DFT results

Q: What does PET-OMat-S (machine-learned potential) give for Mn$_{8}$Sn (space group I4/mmm)?
A: The volume is 11.9 Å³/atom.

Task: estimate the PET-OMat-S (machine-learned potential) result for Rb4NaInLi2Te4 (space group I-42m).
Answer: volume 37.5 Å³/atom

Q: What does PET-OMat-S (machine-learned potential) give for HfZrSi2C4 (space group P3m1)?
A: The volume is 13.4 Å³/atom.

Task: estimate the r2SCAN+rVV10 result for Ge$_{2}$Si$_{3}$C$_{7}$ (space group Amm2).
Answer: volume 13.5 Å³/atom

Task: estimate the DFT (r2SCAN) result for Na$_{3}$Ag$_{3}$Zn$_{2}$NiO$_{6}$ (space group P31m).
Answer: volume 13.2 Å³/atom

Task: estimate the DFT (r2SCAN) result for Nb$_{3}$B$_{4}$ (space group Immm) (uniaxial strain ∥ [100]: +2.4%).
Answer: volume 10.6 Å³/atom
Measurements on unstrained Nb3B4 (Immm) find a volume of 10.97 Å³/atom (diffraction).

Q: What does mBEEF give for D022 NbPd3 (space group I4/mmm) (at 8 GPa)?
A: The volume is 14.5 Å³/atom.
Experimentally, NbPd3 (I4/mmm) at ambient pressure has a volume of 14.90 Å³/atom (diffraction).

Q: What does SevenNet-l3i5 (machine-learned potential) give for TbCuAs2 (space group P4/nmm)?
A: The volume is 19.0 Å³/atom.
Experiment gives it a volume of 18.83 Å³/atom (293 K, diffraction).

Task: estimate the PET-MAD-S 1.6 (machine-learned potential) result for In4AlSb5 (space group R-3m).
Answer: volume 27.1 Å³/atom

Task: estimate the optB86b-vdW result for PdAgZnTl (space group F-43m).
Answer: volume 17.6 Å³/atom

Task: estimate the DFT (PBEsol) result for In$_{5}$Ga$_{2}$SbN$_{8}$ (space group P3m1).
Answer: volume 14.8 Å³/atom

Q: What does DFT (r2SCAN) give for Mn$_{2}$Ir (space group C2/m)?
A: The volume is 11.8 Å³/atom.

Q: What does OFR2 give for Pd$_{7}$Cd (space group Fm$\bar{3}$m)?
A: The volume is 15.1 Å³/atom.

Q: What does hybrid DFT (HSE06) give for BaSrCa$_{4}$P$_{2}$Sb$_{2}$ (space group I4mm)?
A: The volume is 36.8 Å³/atom.

Task: estimate the DFT (PBEsol) result for Be$_{3}$ZnTe$_{3}$S (space group Ima2).
Answer: volume 21.3 Å³/atom

Q: What does MACE-MPA-0 (machine-learned potential) give for W$_{4}$Ni (space group I4/m) (-3% biaxial strain parallel to (001))?
A: The volume is 14.8 Å³/atom.